* rhombohedral SnRuN$_2$ [R3m]: r²SCAN+rVV10 (remark: doubtful: it includes the strain energy of another functional's geometry) formation energy 0.34 eV/atom
* cubic iron [Fm$\bar{3}$m]: GGA-PBEsol average volume per atom 9.9 Å³/atom [observed: volume 11.58 Å³/atom (diffraction)]
* SnGeS2Se2, sheet, +2% uniaxial strain along a shortest lattice vector: MACE-MPA-0 (machine-learned potential) ΔE vs. the undeformed cell 2.489 meV/atom, uniaxial stress (tension positive) 1.001 N/m
* orthorhombic MnFeIrNi$_5$ [Pmm2]: PET-OMat-S (machine-learned potential) B$_0$ 173 GPa
* hexagonal InGaSe$_2$ [P6$_3$mc]: r²SCAN+rVV10 C13 10.39 GPa, C33 34.97 GPa, C44 9.00 GPa
* 4H-silicon carbide, relaxed from P63mc polymorph 1: GGA-PBEsol static dielectric constant κ 10.6 [observed: static permittivity 10.2 (4H)]
* cubic Na$_2$PtH$_6$ [Fm$\bar{3}$m]: GGA-PBEsol average volume per atom 10.6 Å³/atom
* cubic AgCu$_2$Al [F$\bar{4}$3m], 6 GPa: WC average DOS within approximately ±0.2 eV of the Fermi level 0.258 states/eV per atom, Fermi-surface average of v$_F$ 12.52 10⁵ m/s
* WZ gallium arsenide: PBE+D3(BJ) calculated direct gap E$_g$,dir 0.303 eV [observed: GaAs (cubic, F-43m): band gap 1.4 eV (298 K)]
* monoclinic In$_3$Al$_3$NSb$_5$ [Pm]: PET-OMAD-S (machine-learned potential) (remark: without LO-TO splitting) highest optical phonon frequency at Γ 637 1/cm
* trigonal ZrSiC$_2$ [P3m1], (0001) plane strained biaxially by +1.6%, remaining dimensions unchanged: r²SCAN+D3(BJ)-ATM calculated direct gap E$_g$,dir 1.255 eV
* 4H-copper [P6$_3$/mmc], +1.5% strain applied along the [11$\bar{2}$0] axis: GGA-PBEsol DOS at the Fermi level 0.301 states/eV per atom, Fermi-surface average of v$_F$ 9.977 10⁵ m/s, ΔE vs. the undeformed cell 1.001 meV/atom, tension-positive uniaxial stress 2.347 GPa
* cubic PbTaSbO$_6$ [F$\bar{4}$3m]: HSE03 calculated direct gap E$_g$,dir 4.211 eV
* rhombohedral vanadium(III) chloride [R$\bar{3}$], +1.5% biaxial strain parallel to (0001): rVV10 (remark: not the ground state) net magnetization 0.00 μB/atom
* rhombohedral InGaS$_2$ [R3m], -2% biaxial strain parallel to (0001): MACE-MPA-0+D3(BJ) (machine-learned potential) (remark: without LO-TO splitting) highest optical phonon frequency at Γ 336 1/cm
* tetragonal LaInGa$_2$S$_6$ [P4/mmm]: SevenNet-l3i5 (machine-learned potential) (remark: doubtful: it relaxed to a cell whose proportions differ from the given one's by over 8%) C11 36.70 GPa, C12 87.14 GPa, C13 56.07 GPa, C33 84.17 GPa, C44 -17.69 GPa
* EuZn2Sb2 [P-3m1], at 6 GPa: SevenNet-0 (machine-learned potential) (remark: doubtful: it relaxed to a cell whose proportions differ from the given one's by over 8%) average volume per atom 24.0 Å³/atom
* wurtzite boron phosphide: GGA-PBE average volume per atom 11.7 Å³/atom [observed: BP (F-43m): volume 11.68 Å³/atom (diffraction)]
* orthorhombic GeHfO$_4$ [Cmmm], -2.4% strain applied along the [001] axis: SevenNet-l3i5 (machine-learned potential) (remark: without LO-TO splitting) highest optical phonon frequency at Γ 761 1/cm
* monoclinic Al$_2$B$_2$N$_3$As [Cm]: r²SCAN calculated band gap E$_g$ 0.00 eV
* orthorhombic Li$_2$VSe$_2$ [Fmm2]: GGA-PBEsol cell length a 8.146 angstrom, cell length b 8.422 angstrom, c 11.76 angstrom, density 3.666 g cm⁻³, average nearest-neighbor distance ⟨d$_{NN}$⟩ 2.510 angstrom, smallest first-neighbour distance of vanadium 2.482 angstrom
* trigonal GaAl$_2$P$_3$ [P3m1], -2.4% biaxial strain parallel to (0001): r²SCAN (remark: without LO-TO splitting) highest optical phonon frequency at Γ 463 1/cm
* orthorhombic BaSrZr$_2$O$_6$ [Pmm2], +1.2% strain applied along the [001] axis: rigid-ion Morse (force field) (remark: doubtful) ΔE vs. the undeformed cell 2.238 meV/atom, tension-positive uniaxial stress 4.013 GPa
* monoclinic GeBiGaTe$_4$ [P2]: PET-OMAD-S (machine-learned potential) B$_0$ 24 GPa